Computed values

RuNiGe2(100) surface [Pmn21], 4.7 Å film by DFT-PBE -> surface formation energy 1.55 J/m2
C14 HfAl2(10-10) surface, 4.5 Å film by DFT-PBEsol -> mean NN distance 2.693 Å, vertical distance between the film's topmost and bottommost nuclei 3.344 Å, shortest nearest-neighbor distance 2.502 Å
SrCaNb2O6 [P4mm] by DFT-PBEsol -> calculated bandgap 0.00 eV
Ca2In [Pnma] by DFT-PBEsol -> lattice constant a 7.092 Å, lattice constant b 5.317 Å, unit-cell edge length c 9.839 Å, theoretical density 3.491 g cm⁻³, mean NN distance 3.247 Å, shortest nearest-neighbor distance 3.196 Å; vs measured: a = 7.275, b = 5.371, c = 9.99 Å (diffraction, on the paper's own axes)